Formula  Symmetry  System  Method  Remark  Result  lab value
NaGe2  P-3m1  -  PBEsol  -  c13 16.16 GPa; c33 33.75 GPa; c44 9.66 GPa; isotropic Poisson ratio (VRH) 0.284; longitudinal wave velocity of the polycrystalline aggregate 3.762 km s⁻¹; transverse elastic wave velocity in the polycrystal 2.066 km s⁻¹  -
Li2TaSbO6  R3, #146  -  PBEsol  -  c13 97.57 GPa; c33 289.1 GPa; c44 124.1 GPa; isotropic Poisson ratio (VRH) 0.206; longitudinal wave velocity of the polycrystalline aggregate 6.565 km s⁻¹; transverse elastic wave velocity in the polycrystal 3.997 km s⁻¹  -
AlB2-type ScB2  -  -  rev-vdW-DF2  -  c13 71.07 GPa; c33 371.2 GPa; c44 187.5 GPa; isotropic Poisson ratio (VRH) 0.119; longitudinal wave velocity of the polycrystalline aggregate 11.07 km s⁻¹; transverse elastic wave velocity in the polycrystal 7.279 km s⁻¹  -
GeSi7  I-42m  on the lattice of SnSi7  GFN1-xTB (tight binding)  -  c13 43.65 GPa; c33 108.8 GPa; c44 53.23 GPa; isotropic Poisson ratio (VRH) 0.226; longitudinal wave velocity of the polycrystalline aggregate 7.125 km s⁻¹; transverse elastic wave velocity in the polycrystal 4.240 km s⁻¹  -
Li4PbSe2I2  P4/mmm, #123  -  PBEsol  -  c13 17.24 GPa; c33 35.74 GPa; c44 8.37 GPa; isotropic Poisson ratio (VRH) 0.311; longitudinal wave velocity of the polycrystalline aggregate 3.031 km s⁻¹; transverse elastic wave velocity in the polycrystal 1.586 km s⁻¹  -
Na3Cl2I  P-6m2, #187  -  LDA  -  c13 14.43 GPa; c33 57.28 GPa; c44 5.12 GPa  -
ordered AlP0.5As0.5  P3m1, #156  -  LDA  -  c13 43.81 GPa; c33 159.8 GPa; c44 38.85 GPa; isotropic Poisson ratio (VRH) 0.273; empirically estimated Vickers hardness 6.674 GPa; longitudinal wave velocity of the polycrystalline aggregate 6.712 km s⁻¹  -
TaVC2  P4/mmm, #123  -  PBE  -  c13 128.6 GPa; c33 670.2 GPa; c44 174.1 GPa; isotropic Poisson ratio (VRH) 0.224; longitudinal wave velocity of the polycrystalline aggregate 7.533 km s⁻¹; transverse elastic wave velocity in the polycrystal 4.491 km s⁻¹  -
HgZnS2  P3m1  -  PBEsol  -  c13 47.88 GPa; c33 127.9 GPa; c44 19.81 GPa  -
CuAu-ordered In0.5Ga0.5Sb  -  -  LDA  doubtful  c13 39.78 GPa; c33 77.01 GPa; c44 33.71 GPa  -
ordered MgSn0.5Si0.5O3  R3, #146  -  PBEsol  -  c13 74.29 GPa; c33 257.4 GPa; c44 80.10 GPa; isotropic Poisson ratio (VRH) 0.258; longitudinal wave velocity of the polycrystalline aggregate 7.785 km s⁻¹; transverse elastic wave velocity in the polycrystal 4.444 km s⁻¹  -
TiSi4C5  R3m, #160  -  LDA  -  c13 84.63 GPa; c33 488.7 GPa; c44 34.41 GPa; isotropic Poisson ratio (VRH) 0.314  -
ordered InSe0.5S0.5  P-3m1, #164  -  PBE+D3(BJ)  -  c13 13.23 GPa; c33 37.44 GPa; c44 9.38 GPa; isotropic Poisson ratio (VRH) 0.274  -
TaMoC2  P4/mmm, #123  -  PBE  -  c13 153.4 GPa; c33 669.8 GPa; c44 150.0 GPa; isotropic Poisson ratio (VRH) 0.258; longitudinal wave velocity of the polycrystalline aggregate 7.086 km s⁻¹; transverse elastic wave velocity in the polycrystal 4.048 km s⁻¹  -
WZ AlAs  -  -  r2SCAN  -  c13 35.03 GPa; c33 162.1 GPa; c44 35.96 GPa; isotropic Poisson ratio (VRH) 0.259; empirically estimated Vickers hardness 6.632 GPa; longitudinal wave velocity of the polycrystalline aggregate 6.039 km s⁻¹  AlAs (F-43m): longitudinal speed of sound 5.7 km/s (approximate, derived from GaAs/AlAs superlattice line frequencies with elastic model, along growth axis, Raman folded acoustic phonons); AlAs (zincblende, F-43m): Poisson's ratio 0.26, Vickers hardness 5 GPa
Re2Si  I4/mmm, #139  -  PBEsol  -  c13 268.9 GPa; c33 463.6 GPa; c44 160.9 GPa; isotropic Poisson ratio (VRH) 0.298; longitudinal wave velocity of the polycrystalline aggregate 5.790 km s⁻¹; transverse elastic wave velocity in the polycrystal 3.104 km s⁻¹  -
TaRhCo2  P4/mmm, #123  -  PBEsol  -  c13 197.8 GPa; c33 416.2 GPa; c44 195.2 GPa; intraband plasma frequency ωp (isotropic average) 4.638 eV; in-plane Drude plasma frequency 4.573 eV; unscreened plasma frequency along c 4.764 eV  -
SrCu2S2  I4/mmm, #139  -  PBEsol  -  c13 53.64 GPa; c33 137.8 GPa; c44 19.18 GPa; isotropic Poisson ratio (VRH) 0.333; longitudinal wave velocity of the polycrystalline aggregate 4.746 km s⁻¹; transverse elastic wave velocity in the polycrystal 2.375 km s⁻¹  -
ordered Na1.5Li1.5Sb  P3m1, #156  -  PBE  -  c13 4.30 GPa; c33 54.77 GPa; c44 8.15 GPa  -
ordered In0.5Ga0.5S  R3m, #160  -  LDA  -  c13 17.33 GPa; c33 43.98 GPa; c44 14.18 GPa; isotropic Poisson ratio (VRH) 0.258  -
cinnabar-type HgSe  -  -  LDA  -  c13 36.99 GPa; c33 77.62 GPa; c44 23.76 GPa; isotropic Poisson ratio (VRH) 0.310; longitudinal wave velocity of the polycrystalline aggregate 2.692 km s⁻¹; transverse elastic wave velocity in the polycrystal 1.413 km s⁻¹  HgSe (F-43m): Poisson's ratio 0.361 (isotropic average of measured elastic constants)
PtTe2  P-3m1  -  r2SCAN+rVV10  -  c13 32.48 GPa; c33 46.45 GPa; c44 30.03 GPa; isotropic Poisson ratio (VRH) 0.246  -
Ni2CN  P4/mmm, #123  -  PBE  -  c13 208.1 GPa; c33 286.3 GPa; c44 60.14 GPa; isotropic Poisson ratio (VRH) 0.385; longitudinal wave velocity of the polycrystalline aggregate 6.884 km s⁻¹; transverse elastic wave velocity in the polycrystal 2.976 km s⁻¹  -
PbSi3C4  P3m1  -  GFN1-xTB (tight binding)  -  c13 74.72 GPa; c33 382.4 GPa; c44 87.19 GPa  -
HfWN2  P-6m2, #187  -  PBEsol  -  c13 222.8 GPa; c33 446.1 GPa; c44 167.8 GPa; isotropic Poisson ratio (VRH) 0.280; longitudinal wave velocity of the polycrystalline aggregate 5.962 km s⁻¹; transverse elastic wave velocity in the polycrystal 3.296 km s⁻¹  -
LaYAl2O6  P-3m1  -  PBEsol  -  c13 146.2 GPa; c33 271.5 GPa; c44 116.2 GPa; isotropic Poisson ratio (VRH) 0.330; longitudinal wave velocity of the polycrystalline aggregate 7.122 km s⁻¹; transverse elastic wave velocity in the polycrystal 3.588 km s⁻¹  -
PbHgTe2  R-3m  -  LDA  -  c13 52.17 GPa; c33 80.53 GPa; c44 27.99 GPa; isotropic Poisson ratio (VRH) 0.354; longitudinal wave velocity of the polycrystalline aggregate 3.083 km s⁻¹; transverse elastic wave velocity in the polycrystal 1.467 km s⁻¹  -
Cd2BeSe3  P3m1, #156  -  PBEsol  -  c13 41.47 GPa; c33 117.3 GPa; c44 16.29 GPa; isotropic Poisson ratio (VRH) 0.352; longitudinal wave velocity of the polycrystalline aggregate 3.880 km s⁻¹; transverse elastic wave velocity in the polycrystal 1.855 km s⁻¹  -
Al6P5As  P3m1, #156  -  PBEsol  -  c13 45.35 GPa; c33 162.1 GPa; c44 39.34 GPa  -
MgZn2S2Se  P3m1, #156  -  PBEsol  -  c13 41.63 GPa; c33 117.2 GPa; c44 18.58 GPa; isotropic Poisson ratio (VRH) 0.336; longitudinal wave velocity of the polycrystalline aggregate 5.055 km s⁻¹; transverse elastic wave velocity in the polycrystal 2.512 km s⁻¹  -
dhcp Al  P63/mmc, #194  -  r2SCAN  -  c13 63.05 GPa; c33 137.4 GPa; c44 34.33 GPa; isotropic Poisson ratio (VRH) 0.314; longitudinal wave velocity of the polycrystalline aggregate 7.156 km s⁻¹; transverse elastic wave velocity in the polycrystal 3.723 km s⁻¹  Al (Fm-3m): Poisson's ratio 0.33 (cast), transverse speed of sound 3.04 km/s (polycrystal, 295 K); Al (phase not stated): longitudinal speed of sound 6.42 km/s (rolled, isotropic)
ordered Cd0.75Zn0.25S0.75Se0.25  R3m, #160  -  PBEsol+D3  -  c13 60.93 GPa; c33 115.6 GPa; c44 15.89 GPa  -